Calculated properties

At the PET-OMAD-S (machine-learned potential) level, Si11Ge in C2 shows a cell volume per atom of 18 Å^3/atom. According to DFT-r2SCAN, Ga$_{3}$IrMg$_{3}$Ge$_{2}$ in P-62m, #189 has a cell volume per atom of 17 Å^3/atom. According to DFT-r2SCAN, Al$_{2}$Ga$_{2}$Te$_{5}$Se in P1, #1 has a cell volume per atom of 31 Å^3/atom. According to DFT-PBEsol, MgZn2HgTe4 in I-4 has a cell volume per atom of 31 Å^3/atom. At the PET-MAD-S 1.6 (machine-learned potential) level, RhMoZr2 in Fm-3m shows a cell volume per atom of 18 Å^3/atom. At the MACE-MPA-0 (machine-learned potential) level, AlGa3P2As2 in I4/mmm shows a cell volume per atom of 18 Å^3/atom. According to SevenNet-l3i5 (machine-learned potential), Hf8Ti4OsRu3 in I4/mmm has a cell volume per atom of 18 Å^3/atom. According to DFT-PBEsol, AgMgCsS$_{2}$ in Cmme, #67 has a cell volume per atom of 26 Å^3/atom. At the r2SCAN+SOC level, Nb$_{4}$Ta$_{2}$CN$_{5}$ in C2/m, #12 shows a cell volume per atom of 11 Å^3/atom. At the DFT-r2SCAN level, Ni$_{2}$TiSiGe in Fmm2, #42 shows a cell volume per atom of 13 Å^3/atom. At the DFT-PBEsol level, CdS in R3m, #160 shows a cell volume per atom of 25 Å^3/atom. When CdS (F-43m) is measured, the volume is 24.81 Å³/atom (diffraction). According to DFT-r2SCAN, Zn$_{2}$Cu$_{4}$Si$_{2}$Te$_{7}$Se in P1, #1 has a cell volume per atom of 26 Å^3/atom. At the DFT-PBEsol level, PdCuAu6 in I4/mmm (remark: doubtful: it relaxed to a cell whose proportions differ from the given one's by over 8%) shows a cell volume per atom of 16 Å^3/atom. According to rVV10, GaInSeTe in P3m1, #156 (remark: doubtful: it relaxed to a cell whose proportions differ from the given one's by over 8%) has a cell volume per atom of 31 Å^3/atom. According to EAM (force field), D022 Al$_{3}$Ta has a cell volume per atom of 17 Å^3/atom. Experiment gives Al3Ta (I4/mmm) a volume of 15.75 Å³/atom (293 K, diffraction). At the EAM (force field) level, AgCo$_{2}$ in P-3m1, #164 shows a cell volume per atom of 13 Å^3/atom. At the DFT (LDA) level, Sn$_{3}$ScMg$_{2}$ in Cmmm, #65 shows a cell volume per atom of 22 Å^3/atom. According to DFT-r2SCAN, ZnMg$_{4}$CdTe$_{6}$ in Cm, #8 has a cell volume per atom of 33 Å^3/atom. According to PET-OMAD-S+D3(BJ) (machine-learned potential), BiSb$_{7}$S$_{12}$ in Pm, #6 has a cell volume per atom of 22 Å^3/atom. According to DFT-r2SCAN, Ga$_{3}$Mn$_{2}$ in P4/m, #83 has a cell volume per atom of 14 Å^3/atom. At the DFT-r2SCAN level, Mg$_{4}$Ca$_{4}$SiGe$_{3}$ in I4mm, #107 shows a cell volume per atom of 23 Å^3/atom. At the r2SCAN+D3(BJ) level, In$_{2}$S$_{3}$ in Cm, #8 shows a cell volume per atom of 23 Å^3/atom. Measurements on In2S3 (R-3c) find a volume of 21.83 Å³/atom (diffraction). According to SevenNet-0 (machine-learned potential), AgSbF$_{6}$ in Fm-3m, #225 has a cell volume per atom of 21 Å^3/atom. As measured, AgSbF6 (Ia-3) has a volume of 14.93 Å³/atom (diffraction). According to GAM, URe3O12 in Im-3m has a cell volume per atom of 15 Å^3/atom. At the PET-OMAD-S (machine-learned potential) level, Pd$_{2}$RuSc$_{3}$ in P4/mmm, #123 shows a cell volume per atom of 17 Å^3/atom. At the DFT-PBEsol level, Sr2ZrS2Te2 in I4/mmm shows a cell volume per atom of 29 Å^3/atom. At the EAM (force field) level, Ni$_{5}$Cu$_{2}$ in C2/m, #12 shows a cell volume per atom of 11 Å^3/atom. According to DFT-PBEsol, Ga$_{2}$PtRhCa in P4/nmm, #129 has a cell volume per atom of 18 Å^3/atom. At the DFT-r2SCAN level, Ga$_{3}$In$_{4}$Zn$_{4}$Ge in P1, #1 shows a cell volume per atom of 20 Å^3/atom. At the PET-OMat-S (machine-learned potential) level, In$_{2}$La$_{6}$N in Fm-3m, #225 shows a cell volume per atom of 30 Å^3/atom. According to DFT-r2SCAN, BaCu2Al in R-3m has a cell volume per atom of 23 Å^3/atom. According to DFT-r2SCAN, Hf$_{3}$C$_{2}$O in C2/m, #12 has a cell volume per atom of 12 Å^3/atom.